Compound, Space group, Case, experiment, Method, Result
Ba2MnMoO6, #225, "+4.5% biaxial strain in the (001) plane, other dimensions held", "Ba2MnMoO6 (Fm-3m): ordered moment = 3.87 μB (for Mn, in a non-collinear model, at 1.5 K, by neutron diffraction, on a powder)", RPBE, largest spin moment on one atom 4.316 μB
Sr2TiRuO6, #123, at 6 GPa, -, GGA-PBEsol, density of states within about 0.2 eV of the Fermi level 0.353 states/eV per atom
La3Ti2N3O4, I-4m2, -0.5% uniaxial strain along [001], -, GGA-PBE, hole mass (harmonic mean over directions) 0.566 m_e
BaSrTi2O6, #225, +1.5% biaxial strain in the (001) plane, -, GGA-PBEsol, electron effective mass 0.57 m_e
TaW3S8, #25, -2% biaxial strain in the (010) plane, -, GFN1-xTB (tight binding), volume 16.3 Å³/atom
NiSnTa2O8, C2/m, -, -, PET-OMat-S (machine-learned potential), bulk modulus 73 GPa
RuSi, #198, on the lattice of CoSi, -, GGA-PBE, shear modulus (Hill average) 193.6 GPa; Young's modulus (Hill average) 516.8 GPa; elastic constant C11 765.0 GPa; elastic constant C12 400.6 GPa; elastic constant C44 201.6 GPa
TiPtNi2Si4, #6, -, -, r²SCAN, volume 14.0 Å³/atom
LaNdH6, R-3m, +1.5% biaxial strain in the (0001) plane, -, LDA, volume 9.9 Å³/atom
WTi3Si4, Pmm2, "-1.5% uniaxial strain along [001], other dimensions held", -, r²SCAN, mean distance to the nearest neighbour 2.610 Å; shortest distance from Si to its first shell of neighbours 2.589 Å; longest distance from Si to its first shell of neighbours 3.003 Å
AuCuV2Te4, P-6m2, at 15 GPa, -, PBEsol+SOC, density of states within about 0.2 eV of the Fermi level 0.467 states/eV per atom
wurtzite AlAs, -, -, "AlAs (zincblende, F-43m): smallest direct gap = 3.14 eV (300 K, transmission)", GGA-PBEsol, calculated smallest direct gap 1.703 eV
CoHfO3, R3c, -, -, GGA-PBE, formation energy -2.35 eV/atom
ScInN2, P4/mmm, -, -, GGA-PBE, electron effective mass 0.09 m_e
Ga3AlN4, #215, -, -, vdW-DF, volume 11.9 Å³/atom
Ti3S2Se4, P3m1, -, -, GGA-PBE, density of states within about 0.2 eV of the Fermi level 0.285 states/eV per atom